Task: estimate the PBEsol result for AuAg3Sn4 in C2/m.
Answer: volume 22 Å³/atom

Task: estimate the PBE+D2 result for MgZnO2 in Pmc2_1 ([001]–[100] shear strain: +1.5%).
Answer: computed band gap 2.1 eV
Experimentally, MgZnO2 (alloy, P63mc) has a band gap of 4.5 eV (film).